At the MGGAC level, ordered W0.5Mo0.5S2 (space group P-6m2) shows a computed largest spacing between adjacent energy levels near the Fermi level of 0.903 eV and a computed ε(lowest unoccupied) − ε(highest occupied) of 0.903 eV. As measured, W0.5Mo0.5S2 (alloy, P63/mmc) has a band gap of 1.4 eV (photoluminescence at ambient conditions).